Computed values

Crystal  Symmetry  System  Method  Remark  Result  measured
MgLuNS  P4/mmm  -  LAK  -  mean electron effective mass 0.33 electron masses  -
orthorhombic Ag2GeTe2Se  No. 36  -  HSEsol  -  calculated band gap 0.61 eV  -
tetragonal dizirconium silicide  No. 140  -  DFT (PBEsol)  -  formation energy -0.85 eV per atom  formation enthalpy = -208.36 kJ/mol (298 K)
InB2As3  Imm2  -  optB88-vdW  -  calculated band gap 0.34 eV  -
tetragonal TiIr2Au  No. 123  -  DFT (PBEsol)  -  resistivity times mean free path, ρλ (mean over directions) 10.56 10⁻¹⁶ Ω m²; resistivity times mean free path, ρλ (in the basal plane) 9.766 10⁻¹⁶ Ω m²; resistivity times mean free path, ρλ (along c) 12.62 10⁻¹⁶ Ω m²; Poisson's ratio (Hill average) 0.283; longitudinal speed of sound in a polycrystal 5.100 km/s; transverse speed of sound in a polycrystal 2.804 km/s  -
monoclinic silver metaantimonate  No. 12  -  DFT (LDA)  -  volume 13.4 Å³ per atom  AgSbO3 (Fd-3m): volume = 13.44 Å³/atom (298 K, diffraction)
rhombohedral KLaO2  No. 160  -  PET-OMat-S (machine-learned potential)  -  lowest optical phonon at the zone centre (negative if imaginary) 60.23 cm⁻¹  -
BaPtGa3  I4mm  -  hybrid DFT (HSE06)  -  volume 22.0 Å³ per atom  -
tetragonal Sc4MoAl3  No. 139  -  DFT (PBEsol)  -  lowest optical phonon at the zone centre (negative if imaginary) 105.5 cm⁻¹; resistivity from phonons at 300 K (in the basal plane) 37.38 μΩ cm; resistivity from phonons at 300 K (along c) 28.13 μΩ cm; electron-phonon coupling constant λ 0.213; electrons' mean free path at 300 K 7.844 nm  -
orthorhombic KY2F7  No. 65  -  DFT (PBEsol)  -  mean electronic relative permittivity 2.172; long-wavelength refractive index (mean over directions) 1.474  -
rhombohedral NaBi2TaO6  No. 146  -  DFT (r2SCAN)  -  formation energy -2.04 eV per atom  -
rhombohedral Pb5SSeTe3  No. 160  -  PBE0  -  volume 31.8 Å³ per atom  -
delafossite CuInO2  R-3m  +1.2% shear strain between [11-20] and [1-100]  DFT (LDA)  without LO-TO splitting  highest zone-center phonon frequency 676 cm⁻¹  unstrained CuInO2 (3-layer polytype, R-3m): highest zone-centre phonon = 678 cm⁻¹ (powder, Raman)
monoclinic Na2ZnGeSeS3  No. 8  -  PET-OMAD-S (machine-learned potential)  -  volume 21.9 Å³ per atom  -
trigonal In2Ga2S3Te  No. 156  -  HISS+SOC  -  calculated band gap 1.06 eV  -
monoclinic Cs2HfCl4Br2  No. 12  -  r2SCAN+D3(BJ)  -  calculated band gap 4.14 eV  -
Li4HgP2  R-3m  -  PBE0  -  calculated smallest direct gap 2.829 eV  -
tetragonal BaLa3  No. 123  -  PET-MAD-S 1.6 (machine-learned potential)  without LO-TO splitting  highest zone-center phonon frequency 85 cm⁻¹  -
tetragonal LaAu5Zn  No. 119  -  PET-OMat-S (machine-learned potential)  -  formation energy -0.52 eV per atom  -
trigonal CsLiCdS2  No. 156  -  DFT (r2SCAN)  -  mean electron effective mass 0.25 electron masses  -
MgTa2O6  P42/mnm  -1.6% uniaxial strain along [110]  rMS-RPBEl  -  volume 11.6 Å³ per atom  unstrained MgTa2O6 (P42/mnm): volume = 11.38 Å³/atom (diffraction)
orthorhombic InAl2P2Sb  No. 44  -  DFT (r2SCAN)  -  hole mass (harmonic mean over directions) 0.397 m_e; shear modulus (Hill average) 38.78 GPa; Young's modulus (Hill average) 98.28 GPa; Poisson's ratio (Hill average) 0.267; Vickers hardness (empirical estimate) 5.856 GPa  -
tetragonal carborundum  No. 136  -3% [100] uniaxial strain  GFN1-xTB (tight binding)  -  energy relative to the unstrained cell 10.08 meV/atom; uniaxial stress, positive in tension -8.992 GPa  -
tetragonal AuAg2In  No. 139  -  hybrid DFT (HSE06)  -  density of states within about 0.2 eV of the Fermi level 0.257 states/eV per atom; mean Fermi velocity 13.61 10⁵ m/s; shear modulus (Hill average) 22.41 GPa; Young's modulus (Hill average) 62.30 GPa; elastic constant C11 109.3 GPa; elastic constant C12 97.04 GPa  -
tetragonal Au2ZnGeTe4  No. 82  in the Ag2ZnGeTe4 lattice  hybrid DFT (HSE06)  doubtful: the k-points may have missed a band edge, or a crossing of bands  calculated band gap 0.16 eV  -
orthorhombic manganese aluminum  No. 63  -  DFT (PBEsol)  -  lowest optical phonon at the zone centre (negative if imaginary) 69.37 cm⁻¹  -
hexagonal SrCuGe  No. 194  -0.8% (11-20) biaxial strain  hybrid DFT (HSE06)  without LO-TO splitting  highest zone-center phonon frequency 216 cm⁻¹  -
tetragonal Cs2Li2SSe  No. 99  -  DFT (r2SCAN)  -  volume 27.6 Å³ per atom  -
orthorhombic CaB2Se4  No. 66  -  SevenNet-0 (machine-learned potential)  -  bulk modulus 34 GPa  -
monoclinic Sc4GeSe2Te  No. 10  -  hybrid DFT (HSE06)  -  density of states within about 0.2 eV of the Fermi level 0.306 states/eV per atom  -
tetragonal Rb2SeCl4IBr  No. 107  -  DFT (r2SCAN)  -  volume 32.0 Å³ per atom  -
rhombohedral Hf2Ru3Ni  No. 166  -  DFT (r2SCAN)  -  density 12.87 g/cm³; mean distance to the nearest neighbour 2.653 Å; lattice constant a 5.140 Å; lattice constant c 12.16 Å; mean distance from the Hf site to its 16 nearest neighbours 3.013 Å  -